First-principles data

- cubic FeSi (iron monosilicide) (Pm-3m): DFT (PBEsol) ρ 6.847 g/cm³, mean NN distance 2.365 Å, length of lattice vector a 2.730 Å, shortest distance between iron and a neighbouring atom 2.365 Å [experiment: FeSi (P213): density 6.1 g/cm³ (300 K); FeSi (Pm-3m): a = 2.77 Å (film, X-ray diffraction)]
- orthorhombic Cd3MgSe4 (Amm2): DFT (PBE) lowest q = 0 optical phonon frequency ν_opt (minus sign if imaginary) 32.35 cm-1
- MgZn3S2Se2 (P3m1), at 2 GPa: GLLB-SC calculated band gap 3.28 eV
- tetragonal Bi6GaIn5 (P-4m2): DFT (PBEsol) lowest q = 0 optical phonon frequency ν_opt (minus sign if imaginary) 23.67 cm-1
- orthorhombic As2Ba2Co3P2 (Ibam): DFT (PBE) heat of formation -0.67 eV per atom
- TiO2 (P3221): r2SCAN meta-GGA length of lattice vector a 5.720 Å, cell parameter along the c axis 6.285 Å, ρ 2.234 g/cm³, mean NN distance 1.812 Å, shortest Ti–neighbor distance in the first coordination shell 1.812 Å, longest Ti–X distance (X = first-shell neighbor) 1.812 Å [experiment: TiO2 (rutile, P42/mnm): density 4.26 g/cm³ (specific gravity)]
- MoTaS4 (P-6m2): DFT (PBE) DOS near EF (about ±0.2 eV) 0.388 states/eV per atom
- monoclinic Al4P3Sb (Cm): WC hole effective mass (harmonic mean over directions) 0.279 m_0
- Cu3Au-type Au3Pd: DFT (PBEsol) heat of formation -0.06 eV per atom [experiment: Au3Pd (alloy, Fm-3m): formation enthalpy -0.082 eV/atom (298 K, direct reaction calorimetry)]
- wurtzite gallium arsenide: DFT (PBE) lowest q = 0 optical phonon frequency ν_opt (minus sign if imaginary) 55.07 cm-1
- HfSe2 (Pa-3): HSE03 calculated band gap 0.42 eV [experiment: HfSe2 (P-3m1): band gap 1.1 eV]
- BaPbTi2O6 (Pmm2), +1.6% biaxial strain in the (010) plane: DFT (PBE) (remark: doubtful: it relaxed to a cell whose proportions differ from the given one's by over 8%) hole effective mass (harmonic mean over directions) 1.458 m_0, strain energy 2.043 meV atom⁻¹, average in-plane stress (tensile positive) 1.634 GPa
- HfSnO4 (Pmma), -4.5% biaxial strain in the (100) plane, other dimensions held: r2SCAN+D3(BJ)-ATM hole effective mass (harmonic mean over directions) 3.655 m_0, strain energy 79.26 meV atom⁻¹, average in-plane stress (tensile positive) -15.11 GPa
- tetragonal Cd2STe (P-4m2): PET-OMAD-S (machine-learned potential) (remark: without LO-TO splitting) top zone-centre optical mode 236 cm-1
- Cu2SO4 (copper(I) sulfate), sheet: HSE03 ionization potential 6.23 eV
- PdNiSn2 (Pmn21): rSCAN DOS near EF (about ±0.2 eV) 0.256 states/eV per atom
- trigonal Co6Cu5Ru3 (P3m1), -0.5% uniaxial strain parallel to [0001]: DFT (PBEsol) mean strain normal to the load axis 0.118 %
- monoclinic Hf2O8SiZr (Pm), cell parameters taken from Hf2ZrTiO8: r2SCAN meta-GGA calculated band gap 4.56 eV
- tetragonal AlLa2O6Ru (P4/mmm), at a pressure of 4 GPa: AM05 DOS near EF (about ±0.2 eV) 0.276 states/eV per atom
- tetragonal HfO4Ta (P-4m2): r2SCAN+rVV10 DOS near EF (about ±0.2 eV) 0.693 states/eV per atom
- In4PSb3 (Pmm2), +2.4% uniaxial strain along [001]: MACE-MPA-0 (machine-learned potential) strain energy 1.757 meV atom⁻¹, applied uniaxial stress (σ > 0 for tension) 0.721 GPa
- monoclinic GeSi7VW3 (Cm): r2SCAN meta-GGA mean atomic volume 13.4 Å^3/atom
- Li2CuInAs2 (R3m), at 10 GPa: DFT (PBE) DOS near EF (about ±0.2 eV) 0.035 states/eV per atom
- trigonal Hf3MoS8 (P-3m1): r2SCAN+rVV10 heat of formation -1.55 eV per atom
- orthorhombic C3Hf3N8 (Imm2): DFT (PBE) (remark: without LO-TO splitting) top zone-centre optical mode 1274 cm-1
- wurtzite GaP (P63mc): DFT (PBE) length of lattice vector a 3.880 Å, cell parameter along the c axis 6.394 Å, ρ 4.012 g/cm³, mean NN distance 2.380 Å [experiment: GaP (P63mc): a = 3.839, c = 6.34 Å (nanostructure, powder X-ray diffraction); GaP (zincblende, F-43m): density 4.13 g/cm³ (300 K)]
- monoclinic Y2Ge2O7 (yttrium pyrogermanate) (C2/m), cell parameters taken from Y2Si2O7: PET-OMAD-S (machine-learned potential) bulk modulus B 141 GPa
- tetragonal In2O6W (P42/mnm), (001)-plane biaxial strain: -2%: DFT (PBE) lowest q = 0 optical phonon frequency ν_opt (minus sign if imaginary) 61.89 cm-1
- trigonal CoPtRuSi6 (P-3m1), P-3m1 configuration, 0% heteroatomic pairs: DFT (PBEsol) ρ 6.724 g/cm³, mean NN distance 2.351 Å, length of lattice vector a 3.833 Å, cell parameter along the c axis 20.32 Å
- tetragonal AgF5Li4 (I4/mmm): optB88-vdW (remark: doubtful: it includes the strain energy of another functional's geometry) heat of formation -2.63 eV per atom
- monoclinic Ge3Se4Sn (Cm): DFT (PBE) hole effective mass (harmonic mean over directions) 0.409 m_0
- monoclinic GePt2Si (P21/m), +3.38% [010]/[001] shear strain: DFT (PBE) mean NN distance 2.452 Å, shortest Ge–neighbor distance in the first coordination shell 2.533 Å, longest Ge–X distance (X = first-shell neighbor) 3.069 Å